compound & symmetry & case & theory & result & observed \\
\hline
MgGa2SnAs4 & I-4 & - & r2SCAN meta-GGA & shear modulus 34 GPa; Young's modulus 86 GPa & - \\
Re$_{7}$B$_{3}$ & P6$_{3}$mc, hexagonal & - & r2SCAN meta-GGA & surface energy of the lowest termination of the easiest face at the B-rich limit 3.38 J/m²; work function of the lowest termination of the easiest face at the B-rich limit 4.64 eV & - \\
BaPtAs$_{2}$(010) surface & Cmcm, orthorhombic & - & the study of adsorption in HSE06 (starting from r2SCAN's structures) & adsorption energy of H by HSE06 -0.57 eV; adsorption energy of S by HSE06 -1.614 eV; adsorption energy of H less that of S by HSE06 1.04 eV & - \\
Ti$_{2}$SiN(10$\bar{1}$1) surface & P6$_{3}$/mmc, hexagonal & - & r2SCAN meta-GGA & surface energy 1.93 J/m2 & - \\
Hf$_{15}$SiO$_{32}$ & P1, triclinic & - & HSE06 hybrid DFT & calculated band gap with spin-orbit coupling 5.80 eV & - \\
Zr2GeTe & R3m & - & r2SCAN meta-GGA & shear modulus 59 GPa; Young's modulus 148 GPa & - \\
Ag$_{18}$Bi$_{5}$TaSe$_{18}$ & P1, triclinic & - & r2SCAN+rVV10 & net moment 0.00 μB/atom & - \\
AgIn2AsS2 & I-4m2 & - & r2SCAN+rVV10 & net moment 0.00 μB/atom & - \\
RaMn$_{2}$As$_{2}$(001) surface & I4/mmm, tetragonal & spin-restricted & r2SCAN meta-GGA & surface energy 0.62 J/m2 & - \\
NiWO4 & P21/c & - & r2SCAN+U+rVV10 & energy of formation -1.85 eV/atom & NiWO4 (P2/c): formation enthalpy -1127 kJ/mol \\
Sc2Zr3N4 & C2/m & (001) surface & r2SCAN meta-GGA & surface energy 2.15 J/m2 & - \\
MgIrB & P6$_{2}$22, hexagonal & - & r2SCAN meta-GGA & volume 12.6 Å³/atom & - \\
LaPdSb$_{2}$(112) surface & P4/nmm, tetragonal & - & r2SCAN meta-GGA & surface energy 0.81 J/m2 & - \\
CaAg$_{6}$Al$_{2}$ & P4/mmm, tetragonal & - & r2SCAN meta-GGA & bulk modulus 78 GPa & - \\
Hf$_{3}$GeO$_{8}$(105) surface & I$\bar{4}$2m, tetragonal & - & r2SCAN meta-GGA & surface energy 1.66 J/m2 & - \\
Lu$_{2}$NiIn$_{2}$Sn$_{4}$(041) surface & Cmmm, orthorhombic & spin-restricted & DFT (PBEsol) & surface energy 1.02 J/m2 & - \\
LuBiS3 & R3c & - & r2SCAN meta-GGA & density 6.24 g/cm³; energy above competing phases 29 meV/atom; cohesive energy 4.44 eV/atom & - \\
spinel magnesium orthogermanate & - & - & the study of doping limits (r2SCAN, against HSE06's band edges) & n-type doping limit below the conduction-band bottom 0.12 eV; p-type doping limit above the valence-band top 1.38 eV & - \\
Ba$_{3}$(PSe$_{4}$)(PO$_{4}$) & P$\bar{1}$, triclinic & - & r2SCAN+rVV10 & calculated band gap 1.71 eV & - \\
Zr$_{7}$Te & Fm$\bar{3}$m, cubic & - & r2SCAN meta-GGA & volume 22.6 Å³/atom & - \\
Sr2GeO4 & P21/c & neutral O vacancy & HSE06 hybrid DFT & change of the net moment by a vacancy 0.00 μB & - \\
calcium tungsten oxide & I4$_{1}$/a, tetragonal & - & G₀W₀@r2SCAN & calculated band gap by G0W0 6.53 eV & - \\
Ca3Ga2P4 & C2/c & (001) surface & r2SCAN meta-GGA & surface energy 0.72 J/m2 & - \\
NiCrTe$_{4}$ & C2/m, monoclinic & - & r2SCAN+rVV10 & barrier to sliding 3.95 meV/Å²; barrier to sliding, at the harder gap if there are two 3.95 meV/Å² & - \\
distrontium stannate(001) surface & P4$_{2}$/ncm, tetragonal & - & r2SCAN meta-GGA & adsorption energy of CO on a metal or metalloid ion -0.29 eV & - \\
TaNb7 & I4/mmm & (103) surface & r2SCAN meta-GGA & work function 3.76 eV & - \\
6H-SrIrO3 & C2/c & (130) surface & r2SCAN meta-GGA & adsorption energy of H by r2SCAN -1.46 eV; adsorption energy of CH3 by r2SCAN -0.24 eV; adsorption energy of H less that of CH3 by r2SCAN -1.23 eV & - \\
Mg$_{2}$Cu(111) surface & Fddd, orthorhombic & - & r2SCAN meta-GGA & surface energy 1.09 J/m2 & - \\
Cs$_{3}$AuPb$_{4}$ & Pmmn, orthorhombic & - & r2SCAN meta-GGA & density 6.47 g/cm³; energy above competing phases -33 meV/atom; cohesive energy 2.49 eV/atom & - \\
MgNiSi$_{2}$O$_{6}$ & C2/c, monoclinic & - & r2SCAN+U & density 3.65 g/cm³; energy above competing phases 22 meV/atom & - \\
Cs$_{2}$NaVO$_{4}$ & P2$_{1}$/m, monoclinic & - & r2SCAN+rVV10 & density 4.44 g/cm³; energy above competing phases -38 meV/atom; cohesive energy 4.80 eV/atom & - \\
Sr$_{2}$Mg$_{2}$Zn$_{15}$(0001) surface & R$\bar{3}$m, rhombohedral & - & r2SCAN meta-GGA & adsorption energy of whole N2 in r2SCAN -0.20 eV & - \\